Computed values

Crystal & Space group & Case & Method & Result & experiment \\
\hline
half-Heusler SnAuMn & - & - & r²SCAN & shear modulus 28 GPa; Young's modulus 76 GPa & - \\
orthorhombic EuSeO3 & Pmn21 & - & r²SCAN & density 5.44 g/cm³; cohesive energy 4.56 eV/atom & - \\
hexagonal NiCoSi & P-62m & - & GGA-PBE & formation energy -0.45 eV per atom & - \\
rhombohedral Zr2CN & R-3m & - & GGA-PBE & magnetic moment 0.00 μB per atom & - \\
orthorhombic AgMn2Li4As3 & Imm2 & - & HSE & calculated band gap 1.20 eV & - \\
triclinic PtTe2I6 & P-1 & - & r2SCAN+rVV10 & volume 37.8 Å³ per atom & - \\
trigonal PbInPt4La2 & P-3m1 & - & r²SCAN & bulk modulus 110 GPa & - \\
LiVO3 & C2/m & - & r2SCAN+rVV10 & volume 12.9 Å³ per atom & - \\
trigonal CrBe2O4H & P-3m1 & - & r2SCAN+rVV10 & formation energy -2.46 eV per atom & - \\
hexagonal ZrS2 (zirconium(IV) sulfide) & P63mc & - & HSE & calculated band gap 1.78 eV & ZrS2 (1T, P-3m1): band gap 1.7 eV \\
tetragonal PdCs2I5Br & I4mm & - & r2SCAN+rVV10 & density 5.16 g/cm³; energy above competing phases 6 meV/atom; cohesive energy 2.62 eV/atom & - \\
orthorhombic RbCH4(HF2) & Cmc21 & - & HSE & calculated least direct gap 9.04 eV & - \\
orthorhombic TiYKS4 & Pmma & - & r2SCAN+rVV10 & formation energy -1.84 eV per atom & - \\
cubic InAuPdZr & F-43m & - & r²SCAN & volume 18.6 Å³ per atom & - \\
hexagonal AlMn6ScGe5 & P-6m2 & - & r²SCAN & volume 14.3 Å³ per atom & - \\
scotlandite (lead(II) sulfite) & - & - & r2SCAN+rVV10 & volume 14.4 Å³ per atom & volume 14.77 Å³/atom (diffraction) \\
hexagonal TiBeBaO4 & P63 & - & r²SCAN & formation energy -3.21 eV per atom & - \\
hexagonal ZrCl3 (zirconium trichloride) & P6322 & - & r2SCAN+rVV10 & magnetic moment 0.25 μB per atom & - \\
monoclinic Au2K2P2Se6 & C2/m & - & optB86b-vdW & density 5.21 g/cm³; energy above competing phases -5 meV/atom & - \\
monoclinic PuBa2PoO6 & C2/m & - & r²SCAN & largest atomic moment 3.58 μB; magnetisation 0.00 T; lead of parallel spins over the best other order -1 meV per magnetic atom & - \\
hexagonal SbTeCl & P63mc & - & r2SCAN+rVV10 & formation energy -0.56 eV per atom & - \\
TlSiI3 & Pna21 & - & HSE & calculated least direct gap 1.69 eV & - \\
CuZn2AlPo4 & Pmn21 & - & HSE & calculated band gap 0.56 eV & - \\
orthorhombic WRbSbO6 & Ima2 & - & r²SCAN & formation energy -2.08 eV per atom & - \\
monoclinic FeCs2H5 & C2/m & - & r²SCAN & magnetic moment 0.00 μB per atom & - \\
orthorhombic NiCo & Pnma & - & GGA-PBE & largest atomic moment 1.78 μB; magnetisation 1.27 T; size of the spin polarisation at Fermi level 72 %; lead of parallel spins over the best other order 119 meV per magnetic atom & Co0.5Ni0.5 (alloy, fcc, Fm-3m): saturation moment per atom 1.173 μB (298 K); NiCo (alloy, Fm-3m): ordered moment 1.8 μB (for Co, neutron diffuse scattering) \\
monoclinic VPbKO4 & P21 & NM calculation & r²SCAN & bulk modulus 29 GPa & - \\
orthorhombic Pt2NaK3As4 & Pmmn & - & HSE & calculated least direct gap 0.86 eV & - \\
trigonal Ga2Co2Mn & P-3m1 & - & GGA-PBE & magnetic moment 0.00 μB per atom & - \\
rhombohedral YTlSe2 & R-3m & - & r²SCAN & energy to give off solid Se 1.94 eV per Se atom; mass that the first step gives off as Se 8.8 % & - \\
V3OsBe3 & P6mm & - & GGA-PBE & formation energy -0.22 eV per atom & - \\
cubic MoWF6 & Fm-3m & - & r²SCAN & magnetic moment 0.00 μB per atom & - \\